First-principles data

- Ni₁₂Ga₃Sn [Im3̄m, no. 229]: r²SCAN magnetic moment per atom 0.20 μB/atom
- CaB2C6 [P6/mmm], temperature: 300: Boltzmann equation in r2SCAN+rVV10 (remark: without scattering by electrons; metallic, and in good metals electrons carry most of the heat; the lattice part leaves out scattering by electrons, so may be too high) r²SCAN+rVV10 κ_l,avg at T = 300 K 75.7 W/mK, κ_lat along the lowest-conductivity axis (T = 300 K, BTE, r²SCAN) 18.94 W/mK, ratio of maximum to minimum directional lattice thermal conductivity at 300 K from the Boltzmann transport equation with the r2SCAN functional 5.50
- TbFeAl [Amm2]: r2SCAN+DMFT at 600 K with a fixed double counting, paramagnetic, from the conductivity under 0.5 eV ħω_p (DMFT, σ(ω) integrated from 0 to 0.5 eV) 3.91 eV
- Ba2SnTe3 [C2/m], temperature: 600, bands: hse06, carriers: electrons, doping: 19: strained cells' levels (r2SCAN, without spin-orbit coupling) electron deformation potential 3.1 eV
- BaAs2 [Pc]: r2SCAN+rVV10 a-axis lattice thermal conductivity at 300 K (r2SCAN, phonon BTE) 0.66 W/mK, b-axis lattice thermal conductivity at 300 K from the Boltzmann transport equation with r2SCAN 0.51 W/mK, c-axis lattice thermal conductivity at 300 K from the Boltzmann transport equation with r2SCAN 0.74 W/mK, Λ_50 at 300 K (phonon BTE, r2SCAN) 12.3 nm, directionally averaged lattice thermal conductivity κ_l at 300 K for a monoisotopic composition (Peierls–Boltzmann equation, r2SCAN) 0.63 W/mK, four-phonon scattering rate of heat-carrying phonons normalized to their total rate at 300 K (Boltzmann equation, r2SCAN functional) 9.7 %
- LiMgPtSn [F4̄3m, no. 216]: r2SCAN+rVV10 magnetic moment per atom 0.00 μB/atom
- La₃Cu₃Bi₄ [I4̄3d, no. 220]: HSE average volume per atom 25.6 Å^3/atom
- zinc-blende AlP [F4̄3m, no. 216]: r²SCAN a-axis lattice thermal conductivity at 300 K (r2SCAN, phonon BTE) 106.58 W/mK, b-axis lattice thermal conductivity at 300 K from the Boltzmann transport equation with r2SCAN 106.58 W/mK, c-axis lattice thermal conductivity at 300 K from the Boltzmann transport equation with r2SCAN 106.58 W/mK, Λ_50 at 300 K (phonon BTE, r2SCAN) 192.4 nm, directionally averaged lattice thermal conductivity κ_l at 300 K for a monoisotopic composition (Peierls–Boltzmann equation, r2SCAN) 106.58 W/mK, four-phonon scattering rate of heat-carrying phonons normalized to their total rate at 300 K (Boltzmann equation, r2SCAN functional) 8.5 % [experiment: thermal conductivity 0.9 W/(cm K) (300 K), thermal conductivity 90 W/(m K) (zincblende, 298 K)]
- CaNiIn₂ [Cmcm, no. 63], (130) surface, non-spin-polarized: r²SCAN E_surf 0.86 J m-2
- CrB-type ScSi [Cmcm]: phonons alone in r2SCAN, at 300 K r2SCAN electron mean free path at 300 K, including any spin-orbit correction 9.3 nm, resistivity due to phonon scattering at 300 K, calculated with the r2SCAN functional and any correction for spin-orbit interaction 17.71 μΩ·cm
- ZnAl₄As₄Se [R3m, no. 160]: Boltzmann equation in the hybrid HSE06 wave-like tunneling fraction of κ_L at 300 K from the Boltzmann transport equation with HSE06 0.43 %, κ_L anisotropy (max/min) at 300 K from the HSE06 phonon BTE 1.85, HSE06-BTE phonon thermal conductivity at 300 K, minimised over all directions 14.91 W/mK, mean relative phonon linewidth at 300 K (HSE06) 0.5 %, κ_l,avg (HSE06, T = 300 K) 23.34 W/mK
- SrAs₂P [P1̄, no. 2], temperature: 300: Boltzmann equation in r2SCAN (remark: without scattering by electrons; metallic, and in good metals electrons carry most of the heat; the lattice part leaves out scattering by electrons, so may be too high) average lattice thermal conductivity at 300 K (r2SCAN) 2.77 W/mK, κ_lat along the lowest-conductivity axis (T = 300 K, BTE, r²SCAN) 1.96 W/mK, ratio of maximum to minimum directional lattice thermal conductivity at 300 K from the Boltzmann transport equation with the r2SCAN functional 1.93
- CuMnO₂ [C2/m, no. 12]: r2SCAN+U (remark: without scattering by spins) lattice thermal conductivity along the a axis at 300 K from the Boltzmann transport equation with r2SCAN+U 10.48 W/mK, b-axis κ_L at 300 K from the phonon BTE with r2SCAN+U 28.98 W/mK, c-axis lattice thermal conductivity at 300 K from the Boltzmann transport equation with r2SCAN+U 30.49 W/mK, r2SCAN+U Boltzmann-transport lattice thermal conductivity κ_l along the highest-κ direction at 300 K 31.23 W/mK, average κ_L at 300 K without isotope scattering (r2SCAN+U, phonon BTE) 23.75 W/mK
- Sc8As4S3 [C2/m]: r2SCAN, with independent particles thin-film extinction coefficient (k) at λ = 248 nm 1.72, Re(ñ) of the film at 248 nm 2.20
- Sc₃MgCu₄ [P4/mmm, no. 123]: r²SCAN E_form -0.22 eV atom⁻¹
- MoAl₅ [R3̄c, no. 167]: r²SCAN average volume per atom 15.2 Å^3/atom [experiment: volume 15.47 Å³/atom (diffraction)]